Crystal  Space group  System  Theory  Remark  Volume per atom [Å³/atom]  measured
cobaltite (CoAsS)  -  -  GGA-PBEsol  -  13.9  volume = 14.51 Å³/atom (diffraction)
monoclinic C₆H₈N₂O₃  No. 15  -  r²SCAN+rVV10  -  8.6  volume = 9.15 Å³/atom (120 K, diffraction)
cubic MgSiCo₂  No. 225  -  DFT-LDA  -  10.9  -
rhombohedral Mo₆Co₇  No. 166  +1.6% uniaxial strain along [0001]  EAM (force field)  -  13.7  unstrained Mo6Co7 (R-3m): volume = 12.90 Å³/atom (diffraction)
CsCN  R3m  -  DFT-LDA  -  22.3  -
HfTa2TiO8  P2/m  -  GGA-PBEsol  doubtful  11.6  -
monoclinic Hf₂ZrTiO₈  No. 12  -  MACE-MPA-0 (machine-learned potential)  -  12.3  -
orthorhombic Mn₃Co₅  No. 25  -  PET-OMat-S (machine-learned potential)  -  10.4  -
t-ZrO₂  -  -  SevenNet-0 (machine-learned potential)  -  11.8  volume = 11.16 Å³/atom (diffraction)
Zr2Hf2S7Se  Cm  at 8 GPa  HSE06 hybrid DFT  -  20.7  -
orthorhombic GdCoPbSi₂  No. 39  at 10 GPa  GGA-PBEsol  -  17.0  -
orthorhombic MgAg₂GeTe₄  No. 40  -  HSE06 hybrid DFT  -  32.1  -